## rubidium tetrachlorocuprate (Cmce, orthorhombic)
PBEsol results
lattice parameter a: 15.56 Å
lattice parameter b: 6.996 Å
lattice parameter c: 6.997 Å
crystallographic density D_x: 3.281 g/cc
nearest-neighbor distance averaged over all atoms: 2.583 Å
smallest first-neighbour distance of rubidium: 3.273 Å
expt.: a = 15.534, b = 7.197, c = 7.187 Å (diffraction, on the paper's own axes)